DFT results

With HSE06, we obtain for InAl4As5 in Cc a computed direct band gap of 2.27 eV.
Calculations on LiCu3O2 in Ibam with HSE06 yield a computed direct band gap of 1.89 eV.
Calculations on monoclinic FeAlO2(OH)2 in Pm, No. 6 with r²SCAN+rVV10 yield an E_f of -1.98 eV/atom.
Calculations on Cs2KPd3Tl4 in R3m with r2SCAN yield a cell volume per atom of 41.2 Å³ per atom.
With PBE, we obtain for YZrBSe in P63mc a cell volume per atom of 19.6 Å³ per atom.
Calculations on monoclinic LaFe3CoB4 in Pc, No. 7 (NM calculation) with r2SCAN yield a cell volume per atom of 10.5 Å³ per atom.
Calculations on HfTaW6Mo in P-3m1 with r2SCAN yield a bulk elastic modulus of 268 GPa.
Calculations on hexagonal Zr5ZnSn3 in P63/mcm, No. 193 with PBE yield an E_f of -0.59 eV/atom.
With r2SCAN, we obtain for hexagonal Gd2Ta3CN4 in P63/mmc, No. 194 a D_calc of 12.74 g/cm3, an E_hull (compound itself excluded from the hull) of 75 meV atom⁻¹, a cohesive energy of 7.19 eV/atom and a DOS(E_F) of 0.35 per eV per atom.
Calculations on orthorhombic PdHfS2 in Pnma, No. 62 with r2SCAN yield a bulk elastic modulus of 103 GPa.
Calculations on rhombohedral SrHgSe2 in R-3m, No. 166 with r2SCAN yield an E_f of -1.23 eV/atom.
In experiments on Sr2GaTaO6 (I4/m), the volume is 12.27 Å³/atom (298 K, diffraction). With PBE, we obtain for tetragonal strontium gallium tantalate (Sr2GaTaO6) in I4/m, No. 87 a cell volume per atom of 12.6 Å³ per atom.
With r2SCAN, we obtain for monoclinic Ag2TeS3 in Cc, No. 9 a computed band-gap energy of 1.58 eV.
Calculations on orthorhombic LiCaBi in Pnma, No. 62 with PBE yield a cell volume per atom of 26.4 Å³ per atom.
Calculations on CsCl-type RhBe with PBE yield an E_f of -0.60 eV/atom.
With HSE06, we obtain for monoclinic BaRu2O5F2 in C2, No. 5 a computed band-gap energy of 2.16 eV.